Simulation summary

Ca3Ga3Ge3O14 (No. 150); r²SCAN; calculated band gap of the insulating spin channel 4.40 eV
CoPt3 (Imm2); r²SCAN; net magnetization 0.84 μB/atom [measured: Co0.25Pt0.75 (Pm-3m): saturation moment per atom 0.7 μB]
La4Ir (I41/amd); r²SCAN; nearest-neighbour La–Ir distance 2.77 Å
CaPd4Sn6 (I-42m); r²SCAN; calcium electric field gradient (Vzz) 1.57 ×10²¹ V/m²; asymmetry parameter of the electric field gradient at Ca 0.00; absolute value of eQV_zz/h at the calcium nucleus 1.54 MHz; highest Ca NQR frequency 0.331 MHz; palladium electric field gradient (Vzz) 1.75 ×10²¹ V/m²; asymmetry parameter of the electric field gradient at Pd 0.44